First-principles data

| formula | symmetry | case | method | remark | result | expt. |
|---|---|---|---|---|---|---|
| ZnNiHfMg | F-43m, No. 216 | (110)-oriented surface, 6.7 Å thick layer | PBEsol | - | surface energy 1.7 J m-2 | - |
| CdS | R3m, No. 160 | - | HSE06 | - | V/N 25 Å3/atom | CdS (F-43m): volume 24.81 Å³/atom (diffraction) |
| Rh4IrNb5 | P4/mmm, No. 123 | (101)-oriented surface, 5.6 Å thick layer | HISS | doubtful: it includes the strain energy of another functional's geometry | surface energy 2.7 J m-2 | - |
| 1T-SiTe2 | - | niobium-on-silicon substitution, on 1 of 18 sublattice sites | r2SCAN+D3(BJ) | doubtful | density of states within about 0.4 eV of the Fermi energy 0.363 states/eV per atom | - |
| In6SrBa4 | P-6m2, No. 187 | neutral nitrogen at an interstitial site, supercell size: 33 atoms, reference: pure elements | rev-vdW-DF2 | doubtful: it includes the strain energy of another functional's geometry | formation energy E_f -0.8 eV | - |
| hexagonal Mn3Ge | P63/mmc | Mg substituting for Ge, 1 in 6 | HSE06 | doubtful: it includes the strain energy of another functional's geometry | substitution energy E_sub 2.2 eV | - |
| Al2PdPtLa | P4/nmm, No. 129 | (100)-oriented surface, 4.4 Å thick layer | r²SCAN | - | vacuum work function 2.9 eV | - |
| EuB3O6 | C2/c, No. 15 | neutral oxygen vacancy (site 2 of 3), 40-atom supercell | HSE06 | - | density of states within about 0.4 eV of the Fermi energy 0.126 states/eV per atom; spin polarization P close to the Fermi level 100 %; net μ_spin per cell 26 μB; largest on-site spin moment 6.525 μB | - |
| Sr4Ag | R-3m | Pd substituting for Ag, 1 in 7 | PBEsol | - | density of states within about 0.4 eV of the Fermi energy 0.946 states/eV per atom | - |
| CaRhGa3 | I4mm | (100) surface, 6.3 Å film | HSE06 | - | theoretical E_g 0.0 eV | - |
| ZrS2IBr | P-1 | sheet, 1 layer | HSE06+D3 | - | cleavage energy 0.2 J m-2 | - |
| Cd4S3Se | Cm | - | PET-MAD-S 1.6 (machine-learned potential) | - | V/N 26 Å3/atom | - |
| Fe2LaBa3O9 | P-3m1, No. 164 | neutral oxygen vacancy (5-fold site), 30-atom supercell | r²SCAN | - | density of states within about 0.4 eV of the Fermi energy 0.069 states/eV per atom; spin polarization P close to the Fermi level 79.23 %; net μ_spin per cell 16 μB; largest on-site spin moment 3.186 μB | - |
| AgSrTeF | P4/nmm, No. 129 | - | WC | - | theoretical widest gap in the density of states around E_F 1.310 eV; theoretical energy of the lowest unoccupied state relative to the highest occupied state 1.310 eV | - |
| Hf4Zr2C3N3 | Pmm2 | neutral N vacancy (site 2 of 3), 24-atom cell | HSE06 | - | density of states within about 0.4 eV of the Fermi energy 0.221 states/eV per atom | - |
| Hg2Yb | P6/mmm, No. 191 | lanthanum-on-ytterbium substitution, on 1 of 12 sublattice sites | PBEsol | doubtful: the average over energy may be far from the value at the Fermi level itself, and can even change the other way | density of states within about 0.4 eV of the Fermi energy 3.598 states/eV per atom | - |
| Al3Cu2Ag3 | P3m1, No. 156 | neutral aluminum antisite on the copper site (next to 3 Ag and 9 Cu), 32-atom supercell | WC | - | density of states within about 0.4 eV of the Fermi energy 0.307 states/eV per atom | - |
| Cu2Co5 | R-3m, No. 166 | (11-20)-oriented surface, 4.9 Å thick layer | LDA | - | vacuum work function 4.4 eV | - |
| FrAsSe3 | P2_1, No. 4 | - | r²SCAN | - | lattice parameter a 5.047 Å; b 8.188 Å; cell length c 8.878 Å | - |
| Sn2Au2Sb | Cmc2_1, No. 36 | lead-on-tin substitution (next to 3 Au and 1 Sb), on 1 of 12 sublattice sites | r2SCAN+rVV10 | - | density of states within about 0.4 eV of the Fermi energy 0.381 states/eV per atom | - |
| Ag2ClBr | I-42d, No. 122 | (110)-oriented surface, 4.2 Å thick layer | HSE06 | - | electron affinity (EA) 3.5 eV | - |
| wurtzite CdTe | - | gallium-on-cadmium substitution, on 1 of 18 sublattice sites | HSE06 | doubtful: the moment doesn't fit the electron count, so bands are partly filled on this k-mesh | theoretical widest gap in the density of states around E_F 0.988 eV; theoretical energy of the lowest unoccupied state relative to the highest occupied state 0.000 eV; net μ_spin per cell 0.750 μB; largest on-site spin moment 0.191 μB | CdTe (P63mc): band gap 1.47 eV (film, UV-Vis absorption) |
| AuSc5Mg4 | P4/mmm, No. 123 | silver-on-magnesium substitution (8-fold site), on 1 of 16 sublattice sites | PBEsol | - | substitution energy E_sub -0.4 eV | - |
| PtRu4Sc5 | P4/mmm, No. 123 | (101)-oriented surface, 12.5 Å thick layer | LDA | - | density of states within about 0.2 eV of the Fermi energy 0.781 states/eV per atom | - |
| L10 AlTi | - | iron-on-aluminum substitution, Fe doping level: 12.5% | r²SCAN | - | spin polarization P close to the Fermi level -7.88 %; net μ_spin per cell 5.1 μB; largest on-site spin moment 2.462 μB | - |
| Sc5GeSe5 | P-1, No. 2 | neutral selenium vacancy (site 1 of 3), 33-atom supercell | r²SCAN | - | density of states within about 0.4 eV of the Fermi energy 0.388 states/eV per atom | - |
| W4B3 | C2/m, No. 12 | - | PBEsol | - | K_0 332 GPa | - |
| Ag2GeTe3 | Cc, No. 9 | (010)-oriented surface, 6.7 Å thick layer | r²SCAN | - | ionization potential 5.3 eV | - |
| Zn5Sc6Si | Cmmm, No. 65 | (010)-oriented surface, 7.0 Å thick layer | HISS | - | vacuum work function 4.1 eV | - |
| SnTiHfS6 | Cm, No. 8 | freestanding sheet, 1-layer | LDA | - | harmonic mean of the directional hole effective masses 0.336 mₑ | - |
| Al2CuAgSe4 | I-42m, No. 121 | (100)-oriented surface, 14.0 Å thick layer | PBEsol | - | electron affinity (EA) 5.1 eV | - |
| Ni3Ru4 | - | slab model of the (100) surface, ≈8-Å-thick layer, film plane {221} in the underlying cubic frame, outermost Ru exchanged for Fe | r²SCAN | - | net spin moment 0.8 μB per atom | - |